First-principles data

Within GGA-PBEsol, a sheet of W2MoReS8 is found to have a cell parameter a of 3.145 Å, a cell length b of 10.83 Å, a mean nearest-neighbour (NN) spacing of 2.392 Å, a distance between the outermost atomic planes of 3.180 Å and an average bond length from S to its 3 closest atoms of 2.395 Å.

Within DFT-LDA, InGaSe2 (Pm) (remark: doubtful: it includes the strain energy of another functional's geometry) is found to have a formation energy from the elements of -0.52 eV/atom.

Within PBE+D4+SOC, the (100) surface of AlSb (Cmcm) (10.9 Å film) is found to have a WF of 4.41 eV. Experimentally, AlSb (zincblende, F-43m) has a work function of 4.86 eV.

A 2D sheet of InGaS2 (P3m1, No. 156) (2-layer slab) was studied in HSE06 hybrid DFT, where its theoretical VBM–CBM gap equals 2.38 eV.

Within GGA-PBEsol, a Mn_Fe center in LiFeP (P4/nmm, No. 129) (on 1 of 8 sublattice sites) is found to have a ΔE_sub of 0.30 eV.

The (001) surface of tetragonal BaO2 (I4/mmm) (3.5 Å film) was studied in PW91, where its electron affinity (EA) equals 1.24 eV.

Within r²SCAN+rVV10, Bi2Te3 (R-3m, No. 166) is found to have an atomic volume of 35.1 Å³/atom. In the lab, Bi2Te3 (R-3m) shows a volume of 33.95 Å³/atom (diffraction).

fcc Ni was studied in EAM (force field), where its atomic volume equals 10.9 Å³/atom. Measurements on Ni (Fm-3m) find a volume of 10.94 Å³/atom (293 K, diffraction).

A Nb_Mo center in MoCoSi (F-43m, No. 216) (on 1 of 8 sublattice sites) was studied in GGA-PBEsol, where its total spin moment per cell equals 3.611 Bohr magnetons and its largest on-site spin moment equals 0.363 Bohr magnetons.

Pb2TiSnO6 (I4mm, No. 107) was studied in GGA-PBEsol, where its theoretical widest DOS gap near the Fermi level E_F equals 2.432 eV and its theoretical energy separation between the highest filled and lowest empty states equals 2.432 eV.

Ba2SrZr2SnO9 (Cmmm, No. 65) was studied in GGA-PBE, where its elastic Debye temperature θ_D equals 511.2 K.

TaW2(10-10) (P-3m1, No. 164) (11.8 Å thick layer) was studied in revPBE (remark: doubtful: it includes the strain energy of another functional's geometry), where its surface energy γ equals 3.30 J/m^2.

Within r2SCAN meta-GGA, CsH2AsO4 (P21/m) is found to have an atomic volume of 15.6 Å³/atom. Measurements on CsH2AsO4 (Fdd2) find a volume of 15.72 Å³/atom (diffraction).

Within HSE03, Sn2SiGe3 (P3m1, No. 156) is found to have a theoretical widest DOS gap near the Fermi level E_F of 0.277 eV and a theoretical energy separation between the highest filled and lowest empty states of 0.277 eV.

half-Heusler ScAuSn (F-43m, No. 216) was studied in HSE06 hybrid DFT, where its theoretical VBM–CBM gap equals 0.33 eV.

WMo2(001) (Cmcm, No. 63) (4.4 Å thick layer) was studied in DFT-LDA, where its DOS near E_F (about ±0.2 eV) equals 0.945 states/eV per atom.

Within PBE0@PBE, the (001) face of galena (PbS) (Fm-3m, No. 225) (6.0 Å thick layer) is found to have an electron affinity (EA) of 2.37 eV. Measurements on PbS (Fm-3m) find an electron affinity of 4.6 eV (300 K).

Within WC, WAu (Pm-3m, No. 221) is found to have a theoretical VBM–CBM gap of 0.00 eV.

The (11-20) surface of B3AlN4 (P3m1) (4.0 Å film) was studied in GGA-PBEsol, where its surface energy γ equals 1.71 J/m^2.

A sheet of GaS (P-6m2) (2 layers) was studied in HSE06@PBE, where its theoretical lowest direct band-gap energy E_dir equals 3.113 eV. Measurements on bulk GaS (hexagonal, P63/mmc) find a smallest direct gap of 3.05 eV.

A neutral V_O center (site 3 of 3) in SiO2 (Ima2, No. 46) (Si-rich limit, 36-atom supercell) was studied in GGA-PBEsol, where its ΔE_f equals 1.08 eV.

The (110) surface of CrFeCoZn (F-43m) (8.2 Å film) was studied in GGA-PBEsol (remark: doubtful), where its WF equals 4.71 eV.

The (100) surface of MgTe3 (P-421m) (3.9 Å film) was studied in RPBE, where its ionization potential equals 4.69 eV.

Within DFT-LDA, chalcopyrite AgAlSe2 is found to have an electron band mass of 0.12 m_e.

Within rev-vdW-DF2, GeBiInTe4 (R3m, No. 160) is found to have a cell parameter a of 4.296 Å, a c-axis length of 41.22 Å, a mass density of 6.856 g cm⁻³, a mean nearest-neighbour (NN) spacing of 2.973 Å and an average interlayer distance d of 13.74 Å.

t-ZrO2(100) (10.8 Å thick layer) was studied in LAK, where its electron affinity (EA) equals 2.08 eV. Experiment gives ZrO2 (phase not stated) an electron affinity of 2.5 eV.

A neutral V_Hf center (8-fold site) in Hf5Ga3 (P63/mcm, No. 193) (32-atom simulation cell) was studied in GGA-PBE (remark: doubtful: the average over energy may be far from the value at the Fermi level itself, and can even change the other way), where its DOS near E_F (about ±0.4 eV) equals 0.745 states/eV per atom.

Within HSEsol, HfSnS2Se2 (P2/m, No. 10) (remark: doubtful: so small a gap may close between the k-points) is found to have a theoretical VBM–CBM gap of 0.09 eV.

GeSi2(010) (Imm2, No. 44) (hydrogen-terminated film, 11.8 Å thick) was studied in HSE06@PBE, where its ionization potential equals 4.91 eV.

CuInSeS(010) (Cc, No. 9) (4.0 Å thick layer) was studied in r2SCAN meta-GGA, where its electron affinity (EA) equals 3.82 eV.

Within GGA-PBE, TaV2Nb3N6(10-10) (P-62m, No. 189) (13.0 Å thick layer) is found to have a surface energy γ of 2.71 J/m^2.

A neutral N_i center in Fe2CoAl (P4/mmm, No. 123) (32-atom simulation cell) was studied in r2SCAN meta-GGA, where its DOS near E_F (about ±0.4 eV) equals 0.620 states/eV per atom, its spin polarization ratio near the Fermi energy equals -44.83 %, its total spin moment per cell equals 48.07 Bohr magnetons and its largest on-site spin moment equals 2.724 Bohr magnetons.